r²SCAN gives ordered Sn0.5Si0.5O2 (space group Cmmm) a cell length a of 6.255 Å, a lattice parameter b of 6.427 Å, a c lattice constant of 2.950 Å, a crystallographic density Dx of 5.903 g/cm³, a mean nearest-neighbour distance of 1.834 Å and an average distance from Si to its 6 nearest neighbors of 1.827 Å.
GGA-PBE predicts that Mg2CdZnO4 (space group Amm2) has a theoretical Eg of 1.5 eV.
rev-vdW-DF2 gives a thin (001)-oriented layer of TaW2 (parent-cubic {110} orientation, with a thickness of about 14 Å) a mean density of states in a window of roughly ±0.2 eV centred on EF of 0.608 states/eV per atom.
LDA gives BaSr2Ti3O9 (space group P-3m1) a mixing enthalpy with respect to Pm-3m BaTiO3 and Pm-3m SrTiO3 of 4.947 meV atom⁻¹.
HSEsol gives the (11-20) surface of InAl2P3 (space group P3m1) (6.0 Å thick) a theoretical Eg^dir of 1.307 eV.
GGA-PBEsol gives a substitutional Co impurity at the Mn site (CoMn) in MnB2 (space group P6/mmm) (on 1 of 8 sublattice sites) a mean density of states in a window of roughly ±0.4 eV centred on EF of 0.360 states/eV per atom, a spin polarization ratio near the Fermi energy of 20.90 %, a net μ_spin per cell of 1.998 Bohr magnetons and a largest local spin magnetic moment μ_spin of 2.142 Bohr magnetons.
MACE-MPA-0 (machine-learned potential) gives TaNb2P3 (space group Fdd2) a formation energy from the elements of -0.9 eV/atom.
PW91 gives the (110) surface of HfTiSi2 (space group P21/m) (12.0 Å film) (remark: doubtful: it includes the strain energy of another functional's geometry) a surface energy per unit area of 2.1 J m-2.
GGA-PBE predicts that the (001) surface of NiSi (space group Pmmn) (18.7 Å thick) (remark: doubtful: it includes the strain energy of another functional's geometry) has a surface energy per unit area of 1.8 J m-2.
r²SCAN gives a thin (100)-oriented layer of CrP (ca. 8 Å thick, outermost phosphorus exchanged for antimony) a mean density of states in a window of roughly ±0.2 eV centred on EF of 0.704 states/eV per atom, a spin polarization ratio near the Fermi energy of 15.15 % and a largest local spin magnetic moment μ_spin of 1.802 Bohr magnetons.
PBE+D3(BJ) gives an ultrathin sheet of ordered Cd0.75Zn0.25Cl2 (space group C2/m) (1-layer-thick film) a cleaving energy of 0.2 J m-2.
GGA-PBEsol predicts that a neutral Ga-site vacancy (VGa) in InGaMgO4 (space group R3m) (28-atom supercell, referenced to the pure elements) has a formation energy E_f of 9.2 eV.
LDA predicts that the (11-20) surface of CuPt-ordered InP0.5As0.5 (6.3 Å thick) (remark: doubtful: it includes the strain energy of another functional's geometry) has a surface energy per unit area of 0.8 J m-2.
HSE06 gives the (010) surface of H-LaBO3 (space group P21/m) (10.3 Å film) a theoretical Eg of 5.5 eV.
GGA-PBE predicts that the (110) surface of NiCuAl2 (space group P4/mmm) (8.2 Å film) has a mean nearest-neighbour distance of 2.491 Å, a distance between the top and bottom atomic planes of the slab of 6.360 Å and a closest atom–atom distance of 2.413 Å.
HSE06@PBE predicts that an ultrathin sheet of ZrSe2 has an EA of 4.7 eV.
GGA-PBEsol predicts that Mn3FeCo4P4 (space group Pm) has an average distance from Mn to its 13 nearest neighbors of 2.592 Å and an average distance from Fe to its 13 nearest neighbors of 2.583 Å.
GGA-PBEsol gives the (001) surface of PdNi5Al6 (space group C2/m) (12.3 Å thick) a mean density of states in a window of roughly ±0.2 eV centred on EF of 0.469 states/eV per atom.
GGA-PBEsol predicts that the (001) surface of Fe2CoPd (space group Cmcm) (8.1 Å thick) has a theoretical Eg of 0.0 eV.
GGA-PBE gives L12 Zr3Al an average volume per atom of 21 Å3/atom. Measurements on it find a volume of 21.18 Å³/atom (diffraction).
r²SCAN predicts that hcp Y has an average volume per atom of 33 Å3/atom. In the lab, it shows a volume of 33.79 Å³/atom (diffraction).
rev-vdW-DF2 gives a sheet of CrPSe4 (space group C2/m) (1 layer) a largest local spin magnetic moment μ_spin of 2.814 Bohr magnetons.
MACE-MPA-0 (machine-learned potential) predicts that ordered Ba0.5Sr0.5Hf0.5Ti0.5O3 (space group Cm) has a formation energy from the elements of -3.4 eV/atom.
SCAN predicts that an ultrathin sheet of SnO (space group Pmn21) (2-layer stack) has an EA of 3.1 eV. In experiments on SnO (P4/nmm), the electron affinity is 3.8 eV (printed film about 4 nm thick, UPS).